Calculated properties

[r²SCAN+rVV10] CaCl2 in P42/nmc: net moment = 0.0 μB/atom
[r2SCAN meta-GGA] V3Co3Ni17P6 in R3m: net moment = 0.2 μB/atom
[r2SCAN meta-GGA] PaPtP in P-6m2: net moment = 0.0 μB/atom
[r²SCAN+D4] ordered Hf₀.₅Zr₀.₅Cl₃ in P-31m: net moment = 0.0 μB/atom
[r2SCAN meta-GGA] Rb₄Si₂SnTe₆ in C2: net moment = 0.0 μB/atom
[r²SCAN+rVV10] As₂Mn₃ in Ibam: net moment = 0.0 μB/atom; vs experiment: As2Mn3 (C2/m): net moment 0.198 μB/atom (in a field of 10 kOe, at a low temperature, by magnetometry, on a powder)
[r2SCAN meta-GGA] PdAu2 in I4/mmm: net moment = 0.0 μB/atom
[r²SCAN+rVV10] Ag₂IInS₂ in I-4m2: net moment = 0.0 μB/atom
[DFT (PBEsol)] BaCd₂Pb₂ in I4/mmm: net moment = 0.0 μB/atom
[r2SCAN meta-GGA] MgGeP2 in I-42d: net moment = 0.0 μB/atom
[DFT (PBEsol)] PtSi₃Th in I4mm: net moment = 0.0 μB/atom
[r2SCAN meta-GGA] CuPdZn in P4mm: net moment = 0.0 μB/atom